Crystal & Symmetry & Case & Theory & Remark & Result & lab value \\
\hline
ZrSn2N4 & R3m & - & PBEsol & doubtful & average high-frequency dielectric constant 8.555; isotropically averaged refractive index n(λ → ∞) 2.925 & - \\
BaPbTi2O6 & Amm2 & +1.5% biaxial strain in the (001) plane & PBEsol & - & cell parameter a 7.967 Å; lattice constant b 5.720 Å; lattice parameter c 5.643 Å; mass density 6.926 g cm⁻³; mean distance to the closest neighbouring atom 2.032 Å; shortest Ti–neighbor distance in the first coordination shell 1.856 Å & - \\
TiSn3S8 & R-3m & ε_biax = +2.25% in the (0001) plane & LDA & - & theoretical lowest direct bandgap 0.326 eV & - \\
ScGaN2 & P3m1 & ε_biax = +3% in the (11-20) plane & WC & - & theoretical lowest direct bandgap 2.010 eV & - \\
HfZrGe2O8 & Cm & - & PBE & - & average of the 6 shortest interatomic distances from the Ge site 1.949 Å & - \\
MgCdHgSe3 & P3m1 & ε_biax = +1.6% in the (11-20) plane & r2SCAN & - & cell parameter a 4.348 Å; lattice parameter c 10.68 Å; mass density 5.538 g cm⁻³; mean distance to the closest neighbouring atom 2.636 Å; shortest Cd–neighbor distance in the first coordination shell 2.663 Å; d_max from Cd to its first coordination shell 2.676 Å & - \\
Ta2WCo9 & R3m & - & MS2 & doubtful: it includes the strain energy of another functional's geometry & E_form -0.2 eV per atom & - \\
ScInN2 & R-3m & - & HSE06 & - & theoretical energy gap 3.1 eV & - \\
BST50 & P4/mmm & 6 GPa & PBEsol+U & - & electron band mass 0.59 m₀ & - \\
alpha-bismuth triborate & - & uniaxial strain ∥ [001]: -2.4%, transverse dimensions constant & HSE06 & - & theoretical energy gap 5.3 eV & unstrained BiB3O6 (C2): band gap = 4.55 eV (single crystal) \\
GeBi3SbSe7 & P3m1 & - & LDA & without LO-TO splitting & ω_max(Γ) 200 cm-1 & - \\
Li2Sn2C3 & R3m & +0.8% biaxial strain in the (0001) plane & PBE & - & theoretical energy gap 0.0 eV & - \\
CsCl-type cobalt monosilicide & Pm-3m & - & PBEsol & - & mass density 6.957 g cm⁻³; mean distance to the closest neighbouring atom 2.381 Å; cell parameter a 2.749 Å; average of the 8 shortest interatomic distances from the Co site 2.381 Å & CoSi (B20, P213): density = 6.5 g/cm³ \\
BaSnTi2O7 & Imma & - & LDA & - & E_form -2.9 eV per atom & - \\
C & Fd-3m & - & AM05 & - & cell volume per atom 6 Å^3/atom & volume = 5.67 Å³/atom (323 K, diffraction) \\
BeZnSeTe & P3m1 & ε_biax = -1.5% in the (0001) plane & PBE+D3(BJ) & - & strain energy per atom 4.900 meV/atom; average in-plane normal stress (+ tensile, − compressive) -2.216 GPa & - \\